Cu2Ta3NbO11 (C2/c, monoclinic)
functional: r2SCAN+U
volume: 12.3 Å³ per atom

Ca2MgH6 (P-3m1, trigonal)
functional: HSE06+D3
net magnetic moment: 0.00 μB per atom

Mg2TiO3(10-10) slab (P63/mmc, hexagonal)
functional: DFT (r2SCAN)
work function: 2.77 eV

Ti2WO6 (P-31m, trigonal)
functional: r2SCAN+U
density: 6.49 g/cm³
energy above competing phases: 56 meV/atom

GeSiC2 (P-4m2, tetragonal)
functional: DFT (r2SCAN)
density: 4.67 g/cm³
energy above competing phases: 191 meV/atom
cohesive energy: 5.90 eV/atom

CsGdO2 (P63/mmc, hexagonal), temperature: 300
functional: Boltzmann equation in PET-OMat, on a structure that the potential relaxed and DFT didn't
mean lattice thermal conductivity at 300 K by the Boltzmann equation in a learned potential: 3.83 W/(m K)
lattice thermal conductivity in its best direction at 300 K by the Boltzmann equation in a learned potential: 4.46 W/(m K)
lattice thermal conductivity in its worst direction at 300 K by the Boltzmann equation in a learned potential: 2.59 W/(m K)
ratio of the best direction's lattice thermal conductivity to the worst's at 300 K by the Boltzmann equation in a learned potential: 1.72
mean lattice thermal conductivity with one isotope of each element at 300 K by the Boltzmann equation in a learned potential: 3.84 W/(m K)
mean width of the phonons, as a share of their frequency, at 300 K by the Boltzmann equation in a learned potential: 4.02 %

GdCuO2 (R-3m, rhombohedral)
functional: hybrid DFT (HSE06)
computed least direct gap: 3.99 eV
computed band gap with spin-orbit coupling: 3.85 eV

MgCdZnAs2 (P3m1, trigonal)
functional: r2SCAN+rVV10
strongest infrared line: 217 cm⁻¹
strength of the strongest infrared line: 1117 km/mol per formula unit
strength per volume of all the infrared lines: 16.22 km/mol per Å³
share of the strongest infrared line in the strength of all: 64 %
highest vibration at Γ, without the longitudinal shift: 243 cm⁻¹

Ac3ThBi4 (Cmmm, orthorhombic)
functional: isotropic Eliashberg theory in r2SCAN
superconducting temperature by isotropic Eliashberg theory in r2SCAN: 0.0 K

LiMg2SbP (Cmcm)
functional: rev-vdW-DF2
density: 3.05 g/cm³
energy above competing phases: 89 meV/atom
states at Fermi level: 0.09 per eV per atom

Mg5Al6O14 (P-1, triclinic)
functional: DD-RSH-CAM
computed excess of the least direct gap over the band gap by DD-RSH-CAM: 0.05 eV

Sc4Sb4SeS11 (P1, triclinic)
functional: r2SCANh
formation energy: -1.21 eV per atom

LiMg4Pd4GeSb3 (R3m, rhombohedral)
functional: r2SCAN+rVV10
width of the clear window above the lowest plasmon: 0.00 eV
width of the hyperbolic range of photon energy: 0.00 eV
chroma C*: 50
lightness L*: 49
redness a*: 45
yellowness b*: -22

LaBi6Se2 (P-3m1, trigonal)
functional: r2SCAN+rVV10
bulk modulus: 39 GPa

KCuO2 (Pmmm)
functional: r2SCAN+U
shear modulus: 31 GPa
Young's modulus: 81 GPa

LiAlO2 (Pnma, orthorhombic)
functional: r2SCAN+rVV10
volume: 7.7 Å³ per atom
measured: LiAlO2 (P41212): volume = 10.43 Å³/atom (345 K, diffraction)

LiIr3O8(2 0 1) slab (C2/m, monoclinic)
functional: DFT (r2SCAN)
surface energy: 0.95 J/m²

RbNbO3 (P4mm, tetragonal)
functional: DD-RSH-CAM with spin-orbit coupling
computed excess of the least direct gap over the band gap by DD-RSH-CAM: 1.00 eV

BaVO3 (P63/mmc)
functional: DFT (r2SCAN)
shear modulus: 73 GPa
Young's modulus: 186 GPa

Ga4Hf3Ge2O16 (C2/m, monoclinic)
functional: hybrid DFT (HSE06)
computed least direct gap: 4.46 eV
computed band gap with spin-orbit coupling: 4.46 eV

Rh2Sn3S3 (R-3, rhombohedral)
functional: hybrid DFT (HSE06)
computed least direct gap: 1.10 eV

Zr3Al3C5 (P63/mmc, hexagonal)
functional: r2SCAN+rVV10
formation energy: -0.71 eV per atom

Sn2TeSe (P21, monoclinic)
functional: r2SCAN+rVV10
net magnetic moment: 0.00 μB per atom

CaHgO2 (R-3m)
functional: r2SCANh
formation energy: -1.91 eV per atom

CuGaGe2N4 (I-4, tetragonal)
functional: hybrid DFT (HSE06)
computed band gap: 1.83 eV

InGeTe2(1 1 0) slab (P21/c, monoclinic)
functional: r2SCAN+rVV10
remark: perhaps lowered by a distortion
surface energy: 0.23 J/m²

NbSI3 (C2, monoclinic)
functional: r2SCAN+rVV10
volume: 35.5 Å³ per atom

perovskite-type CuTa2O6 (Pmmm, orthorhombic)
functional: r2SCAN+U
density: 8.13 g/cm³
energy above competing phases: -3 meV/atom

Zr3TaNi2 (Fd-3m)
functional: DFT (r2SCAN)
volume: 17.8 Å³ per atom

Al2TiO5 (Pnma, orthorhombic), temperature: 300
functional: DFT (r2SCAN)
lattice thermal conductivity along c at 300 K by the Boltzmann equation in r2SCAN: 7.45 W/(m K)
measured: Al2TiO5 (orthorhombic, Cmcm): thermal conductivity = 2 W/(m K) (ceramic, 293 K)

Zn3InAlO6 (R3m, rhombohedral)
functional: DFT (r2SCAN)
share of the positive part of the expansion at 300 K that modes with a negative Grüneisen parameter cancel, by r2SCAN: 11 %
mean linear thermal expansion at 300 K in the full quasi-harmonic approximation by r2SCAN: 5.3 10⁻⁶/K

La2NiH6 (I4/mmm, tetragonal)
functional: hybrid DFT (HSE06)
computed band gap: 0.00 eV